Calculations on Ba4Fe3Cr(SO4)8 (space group No. 1) with r²SCAN+U yield a shear modulus of elasticity of 22 GPa and a Young's modulus of 56 GPa.

Calculations on Ag2S (silver sulfide) (space group No. 63) with HSE06 yield a computed direct band gap of 2.25 eV. Experiment gives Ag2S (monoclinic phase I (distorted anti-PbCl2 type), P21/c) a band gap of 0.9 eV (synchrotron IR transmission).

With r²SCAN+rVV10, we obtain for AgSbTe2 (silver antimony telluride) (space group No. 123) a shear modulus of elasticity of 22 GPa and a Young's modulus of 59 GPa.

Calculations on substitutional Pd on the Ag site (Pd_Ag) in Li7Ag5Sc4Sn4O20 (space group No. 12) with the study of a defect (r²SCAN+rVV10, against HSE06's band edges) yield a defect formation energy at mid-gap under the most favorable growth conditions of 1.38 eV.

With r²SCAN, we obtain for the (11-20) surface of LiHF2 (space group R-3m) a specific surface energy of 0.37 J m-2.

Calculations on ordered Mg0.5Zn0.5S (space group No. 122) with r²SCAN yield an electron DOS mass of 0.25 m0, a hole DOS mass of 3.05 m0, a smallest splitting between the lowest and next conduction bands near the conduction band minimum of 0.51 eV, an electron effective mass in the lightest direction of 0.25 m0, a largest principal value of the conduction-band effective mass tensor of 0.25 m0 and a splitting between the spin-up and spin-down conduction band minima of 0.00 eV.

With HSEsol, we obtain for SrHfF6 (space group No. 225) a computed E_gap of 9.42 eV.

With HSE06, we obtain for RbCu2TaS4 (space group No. 12) a computed E_gap of 0.00 eV.

Calculations on the Ti2Nb4Cd4Al2C3 (0001) surface (space group No. 164) with r²SCAN (remark: on (0001), next to Cd) yield an E_ads(dissociated H2, adjacent fragments, r2SCAN) of 0.85 eV.

With HSEsol, we obtain for Cu16Zn7InSn8PTe7Se24 (space group No. 8) a computed E_gap of 0.52 eV.

Calculations on Be3ScN3 (space group P63/mmc) with r²SCAN yield a V/N of 8.1 Å³ per atom.

Calculations on SnOF2 (space group Pnma) with r²SCAN+rVV10 yield a compression modulus of 35 GPa.

With r²SCAN, we obtain for LaYAl2O6 (space group No. 26) a V/N of 10.6 Å³ per atom.

With r²SCAN, we obtain for IrSi64 (space group No. 166) a compression modulus of 97 GPa.

With r²SCAN, we obtain for NiRhBi4 (space group No. 10) a net magnetization of 0.00 μB per atom.

Calculations on BaMg3Ga2Ge2O10Cl2 (space group No. 2) with HSE06 yield an energy relative to the most stable decomposition products of 30 meV atom⁻¹.